DFT results

Within r2SCAN+SOC, BaIrRhP2 [I-4m2] is found to have a DOS within ~0.2 eV of E_F of 0.511 states/eV per atom. Within r²SCAN, a sheet of PtTeCl2 [P-1] (2 layers) is found to have a CBM depth below vacuum of 5.5 eV. A Ru-for-Co substitution in FeCoNiAl [F-43m, #216] (on 1 of 8 sublattice sites) was studied in PBEsol (remark: doubtful), where its total spin magnetic moment of the cell equals 34.05 Bohr magnetons. Within PET-OMat-S (machine-learned potential), the (100) surface of MgAg2GeSe4 [I-4] (8.9 Å film) is found to have a surface formation energy of 0.4 J/m². The neutral Hf vacancy (site 2 of 3) in Hf3NbCN2 [Imm2, #44] (35-atom supercell, referenced to the pure elements) was studied in HSE06 (remark: doubtful: it includes the strain energy of another functional's geometry), where its energy of formation equals 3.0 eV. Within WC, a Te-for-Bi substitution in K4ZnBi2 [C222_1, #20] (on 1 of 8 sublattice sites) (remark: doubtful: it includes the strain energy of another functional's geometry) is found to have an energy of substitution of -0.6 eV. Within HSE06, a neutral interstitial H atom in ScAl4N5 [Cm, #8] (50-site supercell) is found to have a theoretical largest eigenvalue gap in the neighborhood of the Fermi level of 4.025 eV and a theoretical highest occupied to lowest unoccupied eigenvalue gap of 0.000 eV. Experimentally, Al0.8Sc0.2N (alloy, P63mc) has a band gap of 5.0 eV (film, absorption edge from spectroscopic ellipsometry). Within MACE-MPA-0 (machine-learned potential), BaSrCuO3 [C2/c, #15] is found to have a bulk modulus K of 88 GPa. Within r²SCAN, Mn substituting for W (site 1 of 2) in W3Mo3Al2 [Pmm2] (1 in 12) is found to have an a of 4.918 Å, a unit-cell edge length b of 4.983 Å, a c of 4.928 Å, an avg. dopant–NN distance (14 neighbors) of 2.855 Å and a per-atom volume change ΔV/V_0 of -1.002 %. Within HSE06, a neutral interstitial O atom in TaNb15 [Cmmm, #65] (32-atom supercell, Nb-rich conditions) (remark: doubtful: it includes the strain energy of another functional's geometry) is found to have an energy of formation of -4.5 eV. chalcopyrite BeGeN2 was studied in r²SCAN, where its theoretical E_g equals 3.8 eV. When BeGeN2 (Pmc21) is measured, the band gap is 4.9 eV (powder, diffuse reflectance). Within r²SCAN, Nb2Fe3Al [P6_3/mmc, #194] is found to have a DOS within ~0.4 eV of E_F of 0.768 states/eV per atom, a spin polarisation in the vicinity of the Fermi level of 48.54 %, an isotropic shear modulus μ (Hill approximation) of 104.2 GPa, a Young's modulus (Voigt–Reuss–Hill average) of 261.6 GPa, an elastic stiffness constant C11 of 357.2 GPa and an elastic stiffness constant C12 of 100.2 GPa. Within PBEsol, Ba4PoI4 [C2/m, #12] is found to have a DOS within ~0.4 eV of E_F of 0.455 states/eV per atom. Within HSEsol, the (100) surface of HgS [Pmn21] (9.6 Å film) is found to have an ionization potential of 6.0 eV. Experiment gives HgS (phase not stated) an ionisation energy of 5.9 eV (photoelectric threshold). A Sb-for-Zr substitution (6-fold site) in hexagonal ZrO (16.7% Sb doping) was studied in PBEsol, where its DOS within ~0.4 eV of E_F equals 0.298 states/eV per atom. Sr8Cd2In2SnSi3 [Fmm2, #42] was studied in r²SCAN, where its average volume per atom equals 33 Å^3/atom.